With vdW-DF2, we obtain for SnGe4Si7 (P3m1) a formation energy of 0.1 eV atom⁻¹.
With PBEsol, we obtain for AgMg2BaSi (I4mm, #107) (+3% equibiaxial strain in (001)) an energy difference ΔE with respect to the unstrained lattice of 9.088 meV/atom and a mean in-plane normal stress in the tension-positive convention of 2.003 GPa.
In experiments on Y2O3 (Ia-3), the volume is 14.81 Å³/atom (diffraction). With r2SCAN, we obtain for Gd2S3-type Y2O3 a volume per atom of 13 Å³/atom.
Calculations on FeV3P4 (Pm) with PBEsol yield a density of states N(E) averaged over approximately EF ± 0.2 eV of 0.690 states/eV per atom, a spin polarization around the Fermi energy of -3.88 % and a maximum spin magnetic moment on a single atom of 0.681 μ_B.
With r2SCAN, we obtain for CuInO (P2_1/m, #11) (P = 3 GPa) a density of states N(E) averaged over approximately EF ± 0.4 eV of 0.138 states/eV per atom.
Calculations on Ni2CoWGe2 (P4mm, #99) with PET-OMat-S (machine-learned potential) yield a C44 of 31.96 GPa and a Poisson's ratio from the Hill-averaged bulk and shear moduli of 0.391.
Calculations on Pt3O8 (R-3, #148) with r2SCAN yield a volume per atom of 11 Å³/atom.
With OFR2, we obtain for Lu4AsTe3 (Cmmm, #65) (remark: doubtful: it includes the strain energy of another functional's geometry) a formation energy of -1.3 eV atom⁻¹.
Calculations on InAu2Fe (Pmmm, #47) (uniaxial strain ε = +3% along [100]) with HSE06 yield a theoretical energy gap of 0.0 eV.
With PET-OMAD-S (machine-learned potential), we obtain for Cd5ZrSc4 (P4/mmm, #123) a formation energy of -0.3 eV atom⁻¹.
Calculations on Ni3CrSe2S2 (Cmm2, #35) with PBEsol+DMFT yield a largest screened d-shell local moment in the paramagnetic phase of 0.203 μ_B, a largest instantaneous d-shell moment m_inst of 1.958 μ_B and a quasiparticle mass renormalisation of 1.476.
Calculations on In6NiCo (P4/mmm, #123) with LDA yield a magnetic moment per atom of 0.1 Bohr magnetons per atom.